First-principles data

We ran PBE on Co3Fe7NiPd3 in P4mm, #99 (+1.2% biaxial strain parallel to (001)) and found that its magnetic moment is 1.91 μB/atom.

When Al3EuGa in I-4m2, #119 is calculated with PBEsol, the lattice constant a is 4.312 Å, the lattice constant c is 10.91 Å, the density is 4.953 g/cm³, the mean distance to the nearest neighbour is 2.708 Å, the shortest distance from Al to its first shell of neighbours is 2.511 Å and the longest distance from Al to its first shell of neighbours is 2.611 Å.

We ran optB88-vdW on STi in P6_3/mmc, #194 (uniaxially strained by -1% along [0001]) and found that its density of states within about 0.2 eV of the Fermi level is 0.667 states/eV per atom and its mean Fermi velocity is 2.670 10⁵ m/s.

When Sc2SeTe2 in P-6m2, #187 (+2% biaxial strain parallel to (0001)) is calculated with PBE, the lattice constant a is 4.450 Å, the lattice constant c is 9.329 Å, the density is 4.401 g/cm³, the mean distance to the nearest neighbour is 2.831 Å, the shortest distance from Sc to its first shell of neighbours is 2.569 Å and the longest distance from Sc to its first shell of neighbours is 3.078 Å.

We ran PBE on Ba3TaPb2O9 in P4/mmm and found that its volume is 16.2 Å³/atom.

When Bi2FeO6Ru in R3, #146 (-2% biaxial strain parallel to (11-20)) is calculated with PBEsol, the lattice constant c is 13.02 Å, the density is 9.362 g/cm³, the mean distance to the nearest neighbour is 2.057 Å, the shortest distance from Bi to its first shell of neighbours is 2.329 Å, the longest distance from Bi to its first shell of neighbours is 2.479 Å and the strain normal to the (11-20) plane is 2.327 %.

We ran revPBE on AsSe3Tl3 in R3m, #160 and found that its hole mass (harmonic mean over directions) is 0.417 m_e.

When In4Ga2P3As3 in Cm (-0.75% uniaxial strain along [001]) is calculated with PBEsol, the theoretical band gap is 0.18 eV.

When Pb3CdSe2Te2 in R3m is calculated with MACE-MPA-0 (machine-learned potential), the volume is 31.0 Å³/atom.

We ran PBE on B2CoFeNi2 in Fmm2, #42 ([100], [010] shear strain component = +1.5%) and found that its mean distance to the nearest neighbour is 2.124 Å, its shortest distance from B to its first shell of neighbours is 2.103 Å and its longest distance from B to its first shell of neighbours is 2.177 Å.

We ran PET-OMat-S (machine-learned potential) on Al6N5Sb in P3m1, #156 and found that its elastic constant C11 is 267.2 GPa, its elastic constant C12 is 109.4 GPa, its elastic constant C13 is 42.44 GPa, its elastic constant C33 is 202.1 GPa and its elastic constant C44 is -86.98 GPa.

When Au2Hf2N3PRb2 in Fmm2, #42 is calculated with PET-OMAD-S (machine-learned potential), the formation energy is -0.53 eV/atom.

When GeMgN2 in P-6m2, #187 is calculated with MACE-MPA-0 (machine-learned potential), the elastic constant C44 is 125.6 GPa.

We ran PBEsol on ordered CoGe0.25Si0.75 in R3, #146 (+3% biaxial strain parallel to (0001)) and found that its lattice constant a is 6.459 Å, its lattice constant c is 7.569 Å, its density is 7.152 g/cm³, its mean distance to the nearest neighbour is 2.315 Å, its shortest distance from Co to its first shell of neighbours is 2.314 Å and its longest distance from Co to its first shell of neighbours is 2.843 Å.

We ran PBEsol on B2 RuSi ((110) plane strained biaxially by +3%, remaining dimensions unchanged) (remark: without LO-TO splitting) and found that its highest zone-center phonon is 225 cm-1.

When CoNi2PtSi4 in Pm, #6 is calculated with SevenNet-l3i5 (machine-learned potential), the bulk modulus is 165 GPa.

When Ge2Sb2Se5 in Cm, #8 is calculated with HSE06, the theoretical smallest direct gap is 0.413 eV.

We ran Tersoff (force field) on ordered Si0.5Ge0.5 in P3m1, #156 (+0.8% biaxial strain parallel to (0001)) (remark: without LO-TO splitting) and found that its highest zone-center phonon is 499 cm-1. Measurements on Si0.5Ge0.5 (diamond-type random alloy, Fd-3m) find a highest zone-centre phonon of 490 cm⁻¹ (film, 300 K, Raman scattering).

When As2MgSn in R3m, #160 is calculated with PBEsol, the volume is 27.6 Å³/atom.

We ran rSCAN on ordered Zr0.5Ti0.5C in Pmmn, #59 and found that its density of states within about 0.2 eV of the Fermi level is 0.139 states/eV per atom.

We ran MACE-MPA-0 (machine-learned potential) on Li2NbS6Ta in R3, #146 and found that its formation energy is -0.91 eV/atom.

We ran PET-OMat-S (machine-learned potential) on HfTiMo2Si4 in Pm and found that its formation energy is -0.53 eV/atom.

We ran PET-OMat-S (machine-learned potential) on As2O7Zn2 in C2/m, #12 (-2% biaxial strain parallel to (010)) and found that its energy relative to the unstrained cell is 4.400 meV/atom and its mean in-plane stress, positive in tension is -2.821 GPa.

When MoReSe4 in P-6m2 (at 4.5 GPa) is calculated with MS2, the density of states within about 0.2 eV of the Fermi level is 0.486 states/eV per atom.

When MgO3Zn2 in P3m1, #156 is calculated with GLLB-SC, the theoretical smallest direct gap is 3.151 eV. When MgO3Zn2 (alloy, P63mc) is measured, the band gap is 3.99 eV (film, optical transmission).

We ran PBEsol on F5O7V6 in Amm2, #38 (Amm2 site ordering, fraction of unlike pairs = 62%) and found that its volume is 10.5 Å³/atom.

When Cs2SrV4O12 in P4/mmm is calculated with PBE+U, the hole mass (harmonic mean over directions) is 2.718 m_e.

We ran PBEsol on GeHfNbSi in Pmm2, #25 (with the lattice vectors of TiNbSiGe) and found that its mean distance to the nearest neighbour is 2.575 Å and its mean distance from the Hf site to its 11 nearest neighbours is 2.812 Å.

We ran LDA on chalcopyrite As2MgSi and found that its volume is 22.9 Å³/atom.

We ran HSE06@PBE on AlB2GaN4 in Amm2, #38 and found that its theoretical band gap is 4.47 eV.

We ran LDA on 1T-HfSe2 (uniaxially strained by -0.8% along [11-20]) and found that its energy relative to the unstrained cell is 0.620 meV/atom and its uniaxial stress, positive in tension is -0.933 GPa.

We ran PBE on delafossite CuInO2 in R-3m, #166 (+1% biaxial strain parallel to (0001)) and found that its lattice constant a is 3.381 Å, its lattice constant c is 17.37 Å, its density is 6.093 g/cm³, its mean distance to the nearest neighbour is 1.939 Å, its shortest distance from In to its first shell of neighbours is 2.216 Å and its longest distance from In to its first shell of neighbours is 2.216 Å. Experiment gives unstrained CuInO2 (3-layer polytype, R-3m) a = 3.29, c = 17.39 Å (powder).